Computed values

formula  symmetry  system  experiment  theory  remark  result
Ta2VOs  Fm-3m  point defect v(Ta)^0, vs. pure elements, 32 atoms/cell  -  PET-OMat-S (machine-learned potential)  -  ΔEf 3.94 eV
MgTaNbO6  P-421m  -  -  SevenNet-l3i5 (machine-learned potential)  -  formation energy per atom -2.73 eV atom⁻¹
Hf2Zr3NbN6  P3m1  point defect Ta(Nb), site fraction 1/4  -  DFT (r2SCAN)  doubtful: it includes the strain energy of another functional's geometry  energy of substitution 0.05 eV
InAuSb2(11-20)  P3m1  film thickness 4.3 Å  -  DFT (PBE)  -  vacuum work function 4.67 eV
manganese diselenide (MnSe2)  Pa-3  (001) face, film thickness 8.7 Å  -  DFT (r2SCAN)  not the ground state; doubtful: it includes the strain energy of another functional's geometry  surface formation energy -0.03 J/m2
Ga2Al2BP5  Cm  point defect V(P)^0 (next to 3 B and 1 Ga), 30-atom supercell  -  PBE+D3(BJ)  doubtful  total magnetic moment per cell 0.089 Bohr magnetons; maximum local spin moment 0.005 Bohr magnetons
ordered Ga0.6Al0.4P  Cm  -  -  HSE06@PBE  -  computed smallest direct gap 2.759 eV
BaSrHf2O6  Cmmm  -  -  MACE-MPA-0 (machine-learned potential)  -  formation energy per atom -3.52 eV atom⁻¹
vacancy-ordered double perovskite caesium hafnium chloride(110)  -  film thickness 10.9 Å  -  DFT (r2SCAN)  doubtful: it includes the strain energy of another functional's geometry  surface formation energy 0.11 J/m2
orthorhombic Ni3Sb(100)  -  film thickness 6.3 Å  -  DFT (PBEsol)  doubtful: the k-mesh, or the interpolation on it, may be too coarse  D(E) averaged from about 0.2 eV below to about 0.2 eV above EF 0.867 states/eV per atom
ordered Hf0.5Zr0.5Sn2S4Se2  Cm  -  -  PBE+D3(BJ)  -  formation energy per atom -0.83 eV atom⁻¹
CoTiO3  R-3  (0001) surface, 4.7 Å film  -  PBEsol+U  doubtful: the cells may be in different spin or electronic states, so their differences needn't come from the stated change  vacuum work function 5.48 eV
zinc-blende gallium mononitride  F-43m  point defect Si(Ga), site fraction 1/16  -  DFT (PBEsol)  -  energy of substitution 0.03 eV
InAlPSb  P3m1  (11-20) surface, 4.3 Å film  -  DFT (PBE)  -  electron affinity χ 3.73 eV
PdSeS  P212121  (010) surface, 8.6 Å film  -  DFT (PBE)  -  electron affinity χ 4.62 eV
Ga2S2Te  I41md  Pb substituting for Ga, 1 in 12  -  DFT (PBEsol)  -  total magnetic moment per cell 1 Bohr magnetons; maximum local spin moment 0.192 Bohr magnetons
AlSb  F-43m  (110) surface, 8.8 Å film  electron affinity 3.65 eV (single crystal, (110) face, photoelectric threshold minus gap)  rVV10  -  electron affinity χ 4.04 eV
CSi9  I-4m2  -  -  DFT (r2SCAN)  -  D(E) averaged from about 0.4 eV below to about 0.4 eV above EF 0.038 states/eV per atom
Mg2SnSiO6  R3  -  -  rigid-ion Morse (force field)  -  modulus of rigidity (Hill average) 74.29 GPa; polycrystalline Young's modulus (Hill) 193.5 GPa; maximum phonon frequency at Γ (simulation cell) 830.1 cm⁻¹; Poisson's ratio (Hill) 0.302; isotropic aggregate VP 7.477 km s⁻¹; speed of sound (shear waves, polycrystal) 3.980 km s⁻¹
Mg2SSe  P4/mmm  (110) surface, 10.6 Å film  -  DFT (LDA)  -  electron affinity χ 3.28 eV
aluminium nitride (AlN)  -  -  volume 10.43 Å³/atom (diffraction)  WC  -  average volume per atom 10.6 Å³ per atom
zinc-blende Si0.5Ge0.5  F-43m  -  -  DFT (PBEsol)  -  average volume per atom 21.4 Å³ per atom
ordered Sn0.5Si0.5O2(010)  Cmmm  film thickness 9.8 Å  -  DFT (PBE)  -  electron affinity χ 5.73 eV
ordered Ta0.2Nb0.8N  P-6m2  point defect C(N) (site 3 of 3), x_C = 20%  -  DFT (LDA)  -  D(E) averaged from about 0.4 eV below to about 0.4 eV above EF 0.323 states/eV per atom